## Na2SnCl6 (space group P-31m)
r2SCAN+rVV10 results
volume per atom: 26.3 Å³ per atom

## Be$_2$Ga$_2$S$_5$ (space group P$\bar{4}$)
r2SCAN+rVV10 results
heat of formation: -0.97 eV atom⁻¹

## CsSn$_2$BrCl$_4$ (space group I4/mcm)
r2SCAN+rVV10 results
magnetization M: 0.00 μB per atom

## FeAlB(0 1 0) slab (space group Cmcm)
RPBE results
remark: on (010), nearest to Al
activation barrier E$_a$ for dissociating gaseous H$_2$ on the surface, calculated with the RPBE functional: 0.46 eV
RPBE energy of the H$_2$ dissociation transition state relative to the gas-phase molecule and clean surface: 0.46 eV
RPBE dissociative adsorption energy of H$_2$ (adjacent fragments): -0.58 eV

## lithium magnesium germanate (space group P4$_1$22)
HSE06 results
computed electronic band gap: 6.16 eV
expt.: Li2MgGeO4 (orthorhombic Pmn2_1, Pmn21): band gap 5.47 eV (powder, 300 K, diffuse reflectance spectroscopy)

## GaP with 1.2×10¹⁵ cm⁻³ Mg at +0.52% strain
VASP (r2SCAN) results
remark: the next with an even envelope
ΔE to the next level: 30.0 meV

## ScTiCu$_4$ (space group P4/mmm)
r2SCAN results
heat of formation: -0.18 eV atom⁻¹

## rhombohedral lanthanum oxyfluoride
r2SCAN+rVV10 results
ρ: 5.88 g/cm3
cohesive energy per atom: 6.74 eV atom⁻¹
expt.: LaOF (phase not stated): density 6.02 g/cm³

## Th$_2$Ni$_2$I (space group P$\bar{6}$m2)
r2SCAN+rVV10 results
computed electronic band gap: 0.00 eV

## K3WP3 (space group P213)
r2SCAN+rVV10 results
magnetization M: 0.00 μB per atom

## TmCuS$_2$ (space group P3m1)
r2SCAN results
volume per atom: 19.6 Å³ per atom
expt.: TmCuS2 (Pnma): volume 20.40 Å³/atom (diffraction)

## AlMo$_6$S$_8$ (space group P1)
r2SCAN results
heat of formation: -0.84 eV atom⁻¹

## HfNF (space group P2$_1$/c)
PBEsol results
ρ: 9.53 g/cm3

## BiCd$_2$GaO$_6$ (space group R3), gap: HSE06, wavelength: 589, thickness: 500
r2SCAN with independent particles and HSE06's gap, where absorption reaches 1 per μm results
remark: 0.32 eV above the gap
optical absorption edge taken at α = 1 μm⁻¹: 2.22 eV

## LuAgTe$_2$ (space group P$\bar{4}$2$_1$m), H in an interstitial position
the study of a defect (r2SCAN+rVV10, against HSE06's band edges) results
mid-gap defect formation energy in the most favourable chemical-potential limit: 1.97 eV
ΔE$_{form}$(H_i, q = +1, E$_F$ = E$_{VBM}$) for a H$_2$ gas reservoir: 1.46 eV

## NiGa2 (space group Fm-3m)
r2SCAN results
magnetization M: 0.00 μB per atom

## three-coordinated vacancy in HfO$_2$ (Δμ(O) = −2 eV)
Our DFT code (r2SCAN, Freysoldt) results
adiabatic detrapping energy of the first captured electron: 1.84 eV
E$_{relax}$ for the first trapped electron: 1.11 eV
effective electron correlation energy U: 0.561 eV
E$_{bind}$: 0.000 eV

## BaPd$_2$Si (space group Pnma)
r2SCAN results
magnetization M: 0.00 μB per atom

## TlScTe$_2$(0001) slab (space group R$\bar{3}$m)
r2SCAN+rVV10 results
surface energy: 0.34 J/m2

## Ca in a 30 nm thick Ga$_{20}$In$_{16}$N$_{36}$ layer
VASP (PBE+U) results
trap energy E$_T$ − E$_V$: 0.4694 eV
capture barrier for electrons: 0.484 eV
log10 of the SRH recombination lifetime: -4.09 s
log10 of the internal quantum efficiency (IQE) at 10 A/cm²: 1.94 %

## TlMgIO6 (space group P312)
r2SCAN results
heat of formation: -1.07 eV atom⁻¹

## Mg$_2$Ti$_5$N$_8$ (space group C2/m)
r2SCAN results
computed electronic band gap: 0.00 eV

## Zn$_3$S$_2$Cl$_2$ (space group Pmmm)
r2SCAN results
ρ: 3.38 g/cm3
decomposition energy (negative if stable): 42 meV/atom
cohesive energy per atom: 2.96 eV atom⁻¹

## potassium dihydrogen vanadate (space group Fdd2), compare: mixture
RPBE results
RPBE equilibrium volume: 15.74 Å³ per atom
RPBE formation energy: -1.766 eV atom⁻¹

## Si: silicon with 1 As and 2 Ga added, and 1 Si removed, structure 5214b2
Our DFT code (PBEsol) results
ΔE vs. initial structure: -0.02 eV

## Li5SiN3 (space group C2/m)
r2SCAN results
magnetization M: 0.00 μB per atom

## HfN on 1.8 nm HfO2 and 0.7 nm SiO2, oxygen plane with 1 N, contact plane with 2 Sc
Our DFT code (LDA) results
threshold voltage: -0.183 V
log10 gate leakage: -1.85 A/cm²
number of channel carriers per unit area: 14.3 10¹²/cm²
effective work function of the gate electrode (Φ$_m$,eff): 4.02 eV
work of separation W$_{sep}$: 5.99 J/m2

## NbMoO$_5$Cl (space group Pm)
r2SCAN+D4 results
computed electronic band gap: 2.15 eV

## CeThN$_2$(10$\bar{1}$7) slab (space group R$\bar{3}$m)
PBE results
surface energy: 1.28 J/m2

## Nb-doped WS$_2$ (10^20.7 cm⁻³) grown at 700 °C with an anion share of 0.7
VASP (PBEsol with hybrid band edges) results
log₁₀(p/cm⁻³): 20.70
supersaturation (μ − μ$_{sat}$): 0.384 eV

## 1.5 µm Al$_3$InAs$_4$ film with a doping density of 2 × 10^15 cm^-3
VASP (mBJ) results
voltage at breakdown: 72.8 V
electron drift velocity at the breakdown field: 0.512 10⁷ cm/s

## LuNiBC (space group P4/nmm)
r2SCAN results
volume per atom: 11.3 Å³ per atom